DFT results

Formula; Space group; System; Functional; Remark; Result; experiment
KAsO2; Pbcm; +1% biaxial strain in the (100) plane; DFT-PBEsol; -; atomic volume 18.2 Å³ per atom; unstrained KAsO2 (Pbcm): volume = 18.03 Å³/atom (diffraction)
Sn3Si7; I-4m2; +1.5% strain along the [001] axis, no transverse cell relaxation; DFT-r2SCAN; -; "density of states N(E) averaged over approximately EF ± 0.2 eV 0.107 states/eV per atom; E_strain 2.047 meV atom⁻¹; uniaxial stress σ (positive in tension) 1.860 GPa"; -
VTiCN; R3m; -2% [1-100] uniaxial strain; DFT-PBEsol; -; "density of states N(E) averaged over approximately EF ± 0.2 eV 0.397 states/eV per atom; mean Fermi speed 4.429 10⁵ m/s; E_strain 5.866 meV atom⁻¹; uniaxial stress σ (positive in tension) -10.31 GPa"; -
BaCaTi2O6; P4/mmm; -; DFT-PBEsol; -; "cell length a 3.918 Å; lattice parameter c 7.817 Å; density ρ 5.109 g/cc; average nearest-neighbor distance ⟨dNN⟩ 2.099 Å"; -
GeSi4C5; R3m; -; DFT-PBE; -; E_f -0.13 eV/atom; -
AgAlPt3O8; R3m; ε_biax = +1% in the (0001) plane; MACE-MPA-0+D3(BJ) (machine-learned potential); -; "E_strain 1.955 meV atom⁻¹; ⟨σ∥⟩ (tension positive) 2.622 GPa"; -
Lu2GaAlO6; Cm; -; DFT-r2SCAN; -; calculated Eg 3.84 eV; -
Al4P3As; Cm; -; DFT-PBEsol; -; average distance from the Al site to its 4 nearest neighbors 2.391 Å; -
Cs2GeSnBr2Cl4; I4/mmm; -; DFT-PBEsol; -; atomic volume 32.2 Å³ per atom; -
KI; Pm-3m; -; DFT-PBEsol; without LO-TO splitting; highest-frequency Γ mode without LO–TO splitting 75 cm^-1; KI (Fm-3m): highest zone-centre phonon = 101 cm⁻¹ (film, far-infrared transmission)
Ga4AlAs5; I-4m2; -; rSCAN; -; calculated minimum direct energy gap 0.858 eV; Al0.2Ga0.8As (alloy, F-43m): band gap = 1.76 eV (film, low temperature, -400 mV bias, photocurrent onset)
CuBS2; I-42d; -; GW (G0W0@PBEsol); -; calculated minimum direct energy gap 2.410 eV; band gap = 3.61 eV (powder, UV-Vis diffuse reflectance)
ZnTe; F-43m; +1% biaxial strain in the (001) plane; DFT-PBE; -; atomic volume 29.8 Å³ per atom; unstrained ZnTe (F-43m): volume = 28.08 Å³/atom (diffraction)
Zr2TaMoC4; C2/m; ε_biax = -3% in the (100) plane; DFT-PBE; -; atomic volume 11.3 Å³ per atom; -
Co4SiGe; P-6m2; -; DFT-PBE; -; atomic volume 11.1 Å³ per atom; -
NiClI; -; sheet, both in-plane lattice constants changed by +0.5%; DFT-PBEsol; -; "highest spin magnetic moment among all atomic sites 1.330 μB; E_strain 0.084 meV atom⁻¹; average in-plane stress σ2D (+ tensile, − compressive) 0.242 N/m"; -